Simulation summary

[optB88-vdW] rhombohedral BaSrSbI (R3m): formation energy per atom = -1.61 eV atom⁻¹
[mBEEF] tetragonal MnPd (P4/mmm): volume = 14.9 Å³ per atom; vs expt.: volume 14.84 Å³/atom (diffraction)
[HLE16] tetragonal AgZnAsO4 (I-4): m_e* = 0.50 m₀
[DFT (PBEsol)] monoclinic bismuth stannate (C2/m), at 12 GPa (remark: without LO-TO splitting): highest optical phonon frequency at Γ = 677 cm-1
[DFT (r2SCAN)] monoclinic Ag2CdGeTe2Se2 (C2), +0.75% biaxial strain in the (100) plane: d_max from Ag to its first coordination shell = 2.784 Å, ε_⊥ (normal to the (100) plane) = -1.056 %
[r2SCANh] orthorhombic ordered Cd0.5Hg0.5S0.25Te0.75 (Pmm2): theoretical min. direct gap = 0.641 eV
[r2SCAN+rVV10] FeC2N2S2 (C2/m), +0.75% uniaxial strain along [100] (remark: not the ground state): a = 10.62 Å, unit cell dimension b = 3.679 Å, c lattice constant = 6.093 Å, calculated density = 2.473 g/cc, average nearest-neighbor distance = 1.423 Å, min. S–1NN distance = 1.643 Å; vs expt.: FeC2N2S2 (C2/m): a = 10.63, b = 3.742, c = 6.168 Å (10 K, neutron powder diffraction, on the paper's own axes)
[DFT (r2SCAN)] monoclinic CsAlSe2 (C2/c): a = 7.806 Å, unit cell dimension b = 12.77 Å, c lattice constant = 6.055 Å, calculated density = 3.790 g/cc, average nearest-neighbor distance = 2.748 Å, lattice angle β of the conventional cell = 112.7 °
[DFT (PBEsol)] ZnCdAl2As2O2 (P21): bulk modulus K = 80 GPa
[DFT (r2SCAN)] triclinic ordered CsSnTe2.5S0.5 (P1): polycrystalline longitudinal sound velocity = 2.063 km s⁻¹, transverse sound velocity v_t of the polycrystalline aggregate = 1.117 km s⁻¹, θ_D from elastic constants = 106.5 K
[DFT (PBEsol)] orthorhombic Ca4NBiTe (Cmcm): transverse sound velocity v_t of the polycrystalline aggregate = 2.536 km s⁻¹, θ_D from elastic constants = 283.4 K
[DD-PBE0] anatase (titanium dioxide), +0.75% uniaxial strain along [100]: theoretical band gap E_g = 3.55 eV; vs expt.: unstrained TiO2 (anatase, I41/amd): band gap 3.2 eV
[DFT (PBEsol)] rhombohedral ordered Cd0.4Hg0.6S0.4Te0.6 (R3m): formation energy per atom = -0.27 eV atom⁻¹
[DFT (PBEsol)] trigonal Bi3Sb2Te (P-3m1) (remark: without LO-TO splitting): highest optical phonon frequency at Γ = 125 cm-1
[SevenNet-l3i5 (machine-learned potential)] monoclinic CsRbHOI (Cm) (remark: without LO-TO splitting): highest optical phonon frequency at Γ = 3677 cm-1
[hybrid DFT (HSE06)] cubic Ca3AlO (Pm-3m), +1% uniaxial strain along [110]: lowest ω_opt(Γ) (< 0 if imaginary) = 151.0 cm-1